Calculated properties

PBE gives Ni4GeSi3 (R3) (+0.5% biaxial strain in the (0001) plane) an average DOS within approximately ±0.2 eV of the Fermi level of 0.361 states/eV per atom, an elastic strain energy of 0.445 meV atom⁻¹ and a direction-averaged in-plane stress σip (positive for tension) of 1.150 GPa.

PBE predicts that Co9NbTaTi (Amm2, No. 38) (uniaxial strain ε = +1% along [100]) (remark: doubtful) has an average DOS within approximately ±0.4 eV of the Fermi level of 1.125 states/eV per atom, a spin polarization near EF of -29.75 %, a largest atomic spin magnetic moment of 0.675 Bohr magnetons and an elastic strain energy of 0.579 meV atom⁻¹.

vdW-DF2 predicts that W3Ta3C5 (Cm, No. 8) (with the lattice vectors of Hf3W3C5) has an average DOS within approximately ±0.4 eV of the Fermi level of 0.406 states/eV per atom.

PBE gives CoCdSi2As2 (R3m) a calculated bandgap of 0.00 eV.

r2SCAN+rVV10 predicts that 1T-stannic selenide (P-3m1, No. 164) (uniaxial strain ε = +0.5% along [1-100]) has a cell volume per atom of 26.4 A^3/atom. As measured, unstrained SnSe2 (P-3m1) has a volume of 25.64 Å³/atom (diffraction).

PBE predicts that PtCrSe2 (P-3m1, No. 164) has a mass per unit volume of 9.144 g cm⁻³, a mean nearest-neighbor separation of 2.626 angstrom, a cell parameter a of 3.868 angstrom, a c lattice constant of 5.676 angstrom and a Cr-site bond length averaged over the 8 nearest neighbours of 2.664 angstrom.

Stillinger-Weber (force field) gives ordered Cd0.5Zn0.5S0.75Se0.25 (P3m1, No. 156) an elastic stiffness c44 of 36.96 GPa, a νH of 0.265, a polycrystalline longitudinal sound velocity of 5.085 km s⁻¹, a transverse elastic wave velocity in the polycrystal of 2.875 km s⁻¹ and a Debye characteristic temperature from elastic data of 334.4 K.

rigid-ion Morse (force field) gives TiZr2SiO8 (I-4m2, No. 119) an elastic stiffness c44 of 57.30 GPa.

PBEsol predicts that ordered Sc0.25Al0.75N (Cm, No. 8) has a Sc-site bond length averaged over the 4 nearest neighbours of 2.038 angstrom.

rev-vdW-DF2 gives Ga3B3N4Sb2 (P-6m2) a mass per unit volume of 4.319 g cm⁻³, a mean nearest-neighbor separation of 2.055 angstrom, a cell parameter a of 3.558 angstrom, a c lattice constant of 18.98 angstrom and a Sb-site bond length averaged over the 3 nearest neighbours of 2.054 angstrom.

PBEsol gives Al2In4As5Sb (P1, No. 1) (remark: doubtful: it relaxed to a cell whose proportions differ from the given one's by over 8%; without LO-TO splitting) a highest optical phonon frequency at Γ of 320 cm-1.

vdW-DF2 gives ordered CdS0.6Se0.4 (R3m, No. 160) (at 8 gigapascals) an orientationally averaged effective hole mass (harmonic average) of 0.240 m_e.

TPSS predicts that rocksalt hafnium(III) nitride (Fm-3m, No. 225) (remark: without LO-TO splitting) has a highest optical phonon frequency at Γ of 508 cm-1.

HSE06@PBE gives GeSiO4 (P21) (-1.5% biaxial strain in the (001) plane) a calculated bandgap of 6.11 eV.

AM05 predicts that In2Sn3O6 (I4/mmm, No. 139) has an orientationally averaged effective hole mass (harmonic average) of 0.565 m_e.

HSE06@PBE predicts that BeNa2SiO4 (Pc, No. 7) has a calculated Eg (direct) of 6.429 eV.

PBE gives Sn4C3Ge (P-43m) a cell volume per atom of 19.3 A^3/atom.

MS2 gives NiZrHf2Si4 (Pm, No. 6) (uniaxial strain ε = -1% along [010]) an average DOS within approximately ±0.2 eV of the Fermi level of 0.513 states/eV per atom.

PBE predicts that Ni8CoFe2Mn (Pmm2, No. 25) has a ΔEf of -0.09 eV atom⁻¹.

GW (G0W0@PBE) predicts that Sc3AlN4 (C2/m) (-2.4% biaxial strain in the (001) plane) has a calculated bandgap of 1.16 eV.

PET-OMAD-S (machine-learned potential) predicts that kyanite (Al2SiO5) (at 3 gigapascals) has a cell volume per atom of 9.1 A^3/atom. When Al2SiO5 (P-1) at ambient pressure is measured, the volume is 9.17 Å³/atom (diffraction).

PBEsol gives VNbCrN3 (P-62m, No. 189) an average DOS within approximately ±0.4 eV of the Fermi level of 0.408 states/eV per atom, a spin polarization near EF of 29.08 % and a largest atomic spin magnetic moment of 0.844 Bohr magnetons.

SCAN gives BiGaPt2Mn2 (R3m, No. 160) (magnetic ordering: ferromagnetic) an average DOS within approximately ±0.4 eV of the Fermi level of 0.531 states/eV per atom, a spin polarization near EF of -12.77 % and a largest atomic spin magnetic moment of 4.113 Bohr magnetons.

r2SCANh gives α-cristobalite SiO2 (P41212) (+1.5% shear strain between [110] and [001]) a calculated bandgap of 7.14 eV. When unstrained SiO2 (phase not stated) is measured, the band gap is 9.0 eV (indirect).

LDA gives GaFe2Mn (I4/mmm, No. 139) (remark: doubtful: it includes the strain energy of another functional's geometry) a ΔEf of -0.10 eV atom⁻¹.

optB88-vdW predicts that BiCuOTe (P4/nmm, No. 129) has an average DOS within approximately ±0.2 eV of the Fermi level of 0.078 states/eV per atom.

Tersoff (force field) predicts that ordered Ge0.375Si0.625 (Cm, No. 8) ((100) in-plane biaxial strain of -1.5%) has an elastic strain energy of 5.437 meV atom⁻¹ and a direction-averaged in-plane stress σip (positive for tension) of -2.655 GPa.

PBEsol predicts that B1 magnesium monoxide has a ΔEf of -2.79 eV atom⁻¹. Experiment gives it a formation enthalpy of -601.7 kJ/mol (298 K, Kubaschewski thermochemical tables).

r²SCAN predicts that BaCuO2 (Cmcm) has a cell parameter a of 3.958 angstrom, a cell parameter along the b axis of 16.50 angstrom, a c lattice constant of 4.036 angstrom, a mass per unit volume of 5.867 g cm⁻³, a mean nearest-neighbor separation of 2.071 angstrom and a minimum Cu–neighbor distance d_min of 1.872 angstrom.

SCAN predicts that BeCd3S2Se2 (P3m1, No. 156) has a calculated bandgap of 1.38 eV.

PBEsol gives Pt5La (P6/mmm, No. 191) an average DOS within approximately ±0.2 eV of the Fermi level of 0.716 states/eV per atom.

PET-OMat-S (machine-learned potential) gives ordered Ga0.5Al0.5N (P3m1, No. 156) (uniaxial strain ε = -0.75% along [0001]) a cell volume per atom of 11.1 A^3/atom.